According to DFT-r2SCAN, HfIrGe [P31m] has a magnetization M of 0.0 μ_B/atom.
According to DFT-PBE, PbO2 [Fm-3m] has a magnetization M of 0.0 μ_B/atom.
At the r2SCAN+U level, delafossite PdCrO₂ shows a G-modulus of 73 GPa and a Young's modulus of 193 GPa.
According to DFT-r2SCAN, PdF₃ (palladium trifluoride) [R3̄, rhombohedral] has a density of 5.28 g cm⁻³, a decomposition energy (negative if stable) of -99 meV atom⁻¹ and a cohesive energy of the solid of 3.17 eV per atom.
At the DFT-HSE06 level, BiMoI₄Br₂ [C2, monoclinic] shows a theoretical E_g of 3.0 eV.
According to DFT-r2SCAN, ZrTiGe [P4/nmm, tetragonal] has a maximum local moment m_max of 0.76 Bohr magnetons, a magnetization of 0.19 T, an absolute spin polarisation at the Fermi level of 12 % and an energy advantage of parallel spin alignment over the best alternative arrangement of 1 meV per magnetic atom.
According to r2SCAN+D4, NbSeBr [R3m, rhombohedral] has a density of 5.81 g cm⁻³ and a decomposition energy (negative if stable) of 1 meV atom⁻¹.
According to DFT-PBE, B2 WMo has a magnetization M of 0.0 μ_B/atom.
At the r2SCAN+rVV10 level, BaPb₃I₈ [R3̄m, rhombohedral] shows a theoretical E_g of 2.6 eV.
According to DFT-PBE, TaSe₂ (tantalum diselenide) [C2/m, monoclinic] has a density of 7.31 g cm⁻³, a decomposition energy (negative if stable) of 48 meV atom⁻¹ and a cohesive energy of the solid of 5.23 eV per atom. When TaSe2 (2H, P63/mmc) is measured, the density is 8.669 g/cm³.
According to DFT-r2SCAN, Ba₂Zn₂GaGe [Pmmn, orthorhombic] has an E_f of -0.5 eV per atom.
According to DFT-r2SCAN, LiUN₂ [P3̄m1, trigonal] has an atomic volume of 15 Å³/atom. Measurements on LiUN2 (I41/amd) find a volume of 13.31 Å³/atom (diffraction).
According to DFT-r2SCAN, NaAg₂CuF₆ [Fm3̄m, cubic] has a density of 5.40 g cm⁻³ and a cohesive energy of the solid of 3.34 eV per atom.
According to DFT-r2SCAN, YbOsPtB₂ [C2/c, monoclinic] has a bulk elastic modulus of 172 GPa.
At the r2SCAN+rVV10 level, K₂CrCl₄ (potassium tetrachlorochromate(II)) [Cmce, orthorhombic] shows a theoretical min. direct gap of 0.66 eV.
At the r2SCAN+rVV10 fit to orders, Monte Carlo level, MgCr2S4 [Fd-3m] (transition: Curie) shows a Curie point from a fit to magnetic orderings of 94 K.